{"compound": "MgTiNi2Sb2", "space_group": "I-42d", "system": "Te substituting for Sb, 25% Te", "method": "HSE06", "calculated largest spacing between adjacent energy levels near the Fermi level [eV]": 0.383, "calculated HOMO-LUMO gap [eV]": 0.000, "measured": "undoped MgTiNi2Sb2 (alloy, F-43m): band gap 0.22 eV (thermal activation of electrical conductivity)"}
{"compound": "SnGe₃Si₁₀", "space_group": "Cm", "method": "HSE06", "calculated largest spacing between adjacent energy levels near the Fermi level [eV]": 0.802, "calculated HOMO-LUMO gap [eV]": 0.802}
{"compound": "Mg₂Ge₂PAs₃", "space_group": "C2", "system": "tellurium at the arsenic position (site 1 of 2), 1 in 12", "method": "HSE06", "calculated largest spacing between adjacent energy levels near the Fermi level [eV]": 1.280, "calculated HOMO-LUMO gap [eV]": 0.000}
{"compound": "Sc₂S₃", "space_group": "R3̄", "method": "PBEsol", "calculated largest spacing between adjacent energy levels near the Fermi level [eV]": 1.310, "calculated HOMO-LUMO gap [eV]": 1.310, "measured": "Sc2S3 (Fddd): band gap 2.8 eV"}
{"compound": "TiHf₂GeO₈", "space_group": "P2/m", "system": "neutral missing oxygen atom (next to 1 Ge and 2 Hf), 24-atom cell", "method": "PBEsol", "calculated largest spacing between adjacent energy levels near the Fermi level [eV]": 1.211, "calculated HOMO-LUMO gap [eV]": 1.211}
{"compound": "BaInSnH", "space_group": "P3m1", "system": "Ga substituting for In, 16.7% Ga", "method": "PBEsol", "calculated largest spacing between adjacent energy levels near the Fermi level [eV]": 0.296, "calculated HOMO-LUMO gap [eV]": 0.296}
{"compound": "Al₂₁Si₂P₁₀As₉", "space_group": "P3", "system": "far pair", "method": "TPSS", "calculated largest spacing between adjacent energy levels near the Fermi level [eV]": 1.321, "calculated HOMO-LUMO gap [eV]": 0.000}
{"compound": "AlIn₂P₃", "space_group": "P3m1", "method": "r2SCAN", "calculated largest spacing between adjacent energy levels near the Fermi level [eV]": 1.623, "calculated HOMO-LUMO gap [eV]": 1.623}
{"compound": "Bi₂Ge₃O₉", "space_group": "P6₃/m", "system": "beryllium at the bismuth position, 1 in 4", "method": "r2SCAN", "calculated largest spacing between adjacent energy levels near the Fermi level [eV]": 4.129, "calculated HOMO-LUMO gap [eV]": 0.000}
{"compound": "GaZn₂AgSe₄", "space_group": "Pm", "method": "HSE06", "calculated largest spacing between adjacent energy levels near the Fermi level [eV]": 0.547, "calculated HOMO-LUMO gap [eV]": 0.547}
{"compound": "Ga3Al2P3Sb2", "space_group": "Cm", "method": "r2SCAN", "calculated largest spacing between adjacent energy levels near the Fermi level [eV]": 0.680, "calculated HOMO-LUMO gap [eV]": 0.680}
{"compound": "V₂O₅", "space_group": "Fdd2", "method": "HSE06", "remark": "doubtful: it relaxed to a cell whose proportions differ from the given one's by over 8%", "calculated largest spacing between adjacent energy levels near the Fermi level [eV]": 4.465, "calculated HOMO-LUMO gap [eV]": 4.465, "measured": "V2O5 (phase not stated): optical gap 2.2 eV (undoped)"}
{"compound": "corundum-type In₂O₃", "system": "tellurium at the indium position, 1 in 16", "method": "HSE06", "calculated largest spacing between adjacent energy levels near the Fermi level [eV]": 1.628, "calculated HOMO-LUMO gap [eV]": 0.000, "measured": "undoped In2O3 (corundum type, R-3c): band gap 3.0 eV (approximate)"}
{"compound": "γ-MoCuO₄", "system": "chromium at the copper position (site 2 of 3), 1 in 6", "method": "HSE06", "remark": "doubtful: the cell isn't fully relaxed", "calculated largest spacing between adjacent energy levels near the Fermi level [eV]": 1.546, "calculated HOMO-LUMO gap [eV]": 1.546, "net spin magnetic moment per cell [μB]": 7, "highest spin magnetic moment among all atomic sites [μB]": 2.536}
{"compound": "AlB₃N₄", "space_group": "P4̄3m", "system": "neutral missing boron atom, 32-atom cell", "method": "HSE06", "calculated largest spacing between adjacent energy levels near the Fermi level [eV]": 2.778, "calculated HOMO-LUMO gap [eV]": 0.829, "net spin magnetic moment per cell [μB]": 3, "highest spin magnetic moment among all atomic sites [μB]": 0.463}
{"compound": "Cu₂GeO₃", "space_group": "Cc", "system": "silicon at the germanium position, 25% Si", "method": "TASK", "calculated largest spacing between adjacent energy levels near the Fermi level [eV]": 0.852, "calculated HOMO-LUMO gap [eV]": 0.852}
{"compound": "wurtzite CdTe", "space_group": "P63mc", "method": "PBEsol", "calculated largest spacing between adjacent energy levels near the Fermi level [eV]": 0.714, "calculated HOMO-LUMO gap [eV]": 0.714, "measured": "CdTe (P63mc): band gap 1.47 eV (film, UV-Vis absorption)"}
{"compound": "Sn₃GeO₅", "space_group": "P2₁", "system": "neutral missing oxygen atom (site 4 of 5), 36-atom cell", "method": "M08-HX", "calculated largest spacing between adjacent energy levels near the Fermi level [eV]": 4.292, "calculated HOMO-LUMO gap [eV]": 4.292}
{"compound": "In3Ga2P2Sb3", "space_group": "C2", "system": "neutral P-on-Sb antisite (site 1 of 2), 30-atom cell", "method": "evGW0@r2SCAN", "calculated largest spacing between adjacent energy levels near the Fermi level [eV]": 0.632, "calculated HOMO-LUMO gap [eV]": 0.632}
{"compound": "Zn₂Rb₂OS₂", "space_group": "C2/m", "method": "optB88-vdW", "calculated largest spacing between adjacent energy levels near the Fermi level [eV]": 2.327, "calculated HOMO-LUMO gap [eV]": 2.327}
{"compound": "ilmenite TiNiO₃", "space_group": "R3̄", "system": "phosphorus at the titanium position, 1 in 8", "method": "r2SCAN+rVV10", "remark": "not the ground state", "calculated largest spacing between adjacent energy levels near the Fermi level [eV]": 2.031, "calculated HOMO-LUMO gap [eV]": 0.000}
{"compound": "VLi₂F₆", "space_group": "P4₂/mnm", "system": "zinc at the lithium position, 1 in 8", "method": "PBE0", "remark": "doubtful", "calculated largest spacing between adjacent energy levels near the Fermi level [eV]": 1.297}
{"compound": "stannite Cu2CdSiTe4", "space_group": "I-42m", "system": "Fe substituting for Cu, 1 in 8", "method": "HSE06", "calculated largest spacing between adjacent energy levels near the Fermi level [eV]": 1.073, "calculated HOMO-LUMO gap [eV]": 1.073, "net spin magnetic moment per cell [μB]": 3, "highest spin magnetic moment among all atomic sites [μB]": 2.863}
{"compound": "KBr3", "space_group": "R-3m", "system": "neutral Br vacancy (4-fold site), 32-atom cell", "method": "DD-RSH-CAM", "remark": "doubtful", "calculated largest spacing between adjacent energy levels near the Fermi level [eV]": 3.924}
{"compound": "alpha-Ta₂SrO₆", "system": "silver at the strontium position, 1 in 4", "method": "BEEF-vdW", "remark": "doubtful: the moment doesn't fit the electron count, so bands are partly filled on this k-mesh", "calculated largest spacing between adjacent energy levels near the Fermi level [eV]": 2.509, "calculated HOMO-LUMO gap [eV]": 0.000, "measured": "undoped Ta2SrO6 (Pnma): band gap 4.4 eV (powder, diffuse-reflection absorption spectroscopy)"}
{"compound": "Li₂O", "space_group": "P4₂/mnm", "method": "PBE0", "calculated largest spacing between adjacent energy levels near the Fermi level [eV]": 5.917, "calculated HOMO-LUMO gap [eV]": 5.917, "measured": "Li2O (Fm-3m): band gap 8.0 eV"}
{"compound": "Pb6SSeTe4", "space_group": "P1", "system": "Al substituting for Pb (next to 2 S and 4 Te), 1 in 18", "method": "LDA", "calculated largest spacing between adjacent energy levels near the Fermi level [eV]": 0.672, "calculated HOMO-LUMO gap [eV]": 0.000}
{"compound": "K₃B₆O₁₀Br", "space_group": "R3m", "method": "HSE06", "calculated largest spacing between adjacent energy levels near the Fermi level [eV]": 6.633, "calculated HOMO-LUMO gap [eV]": 6.633}
{"compound": "Ga3Al4P6As", "space_group": "Cm", "system": "Pb substituting for Ga (site 1 of 3), 1 in 9", "method": "HSE06", "calculated largest spacing between adjacent energy levels near the Fermi level [eV]": 1.657, "calculated HOMO-LUMO gap [eV]": 0.000}
{"compound": "BiNiAsO₅", "space_group": "P1̄", "system": "neutral missing bismuth atom, 32-atom cell", "method": "HSE06", "remark": "doubtful", "calculated largest spacing between adjacent energy levels near the Fermi level [eV]": 1.536}
{"compound": "Hg₃S₂Se", "space_group": "Cm", "system": "neutral missing mercury atom (next to 2 S and 2 Se), 36-atom cell", "method": "HSE06", "calculated largest spacing between adjacent energy levels near the Fermi level [eV]": 0.509, "calculated HOMO-LUMO gap [eV]": 0.000}
{"compound": "PdK₂F₃Cl", "space_group": "Amm2", "system": "silver at the palladium position, 1 in 4", "method": "HSE06", "calculated largest spacing between adjacent energy levels near the Fermi level [eV]": 2.202, "calculated HOMO-LUMO gap [eV]": 2.202, "net spin magnetic moment per cell [μB]": 1, "highest spin magnetic moment among all atomic sites [μB]": 0.537}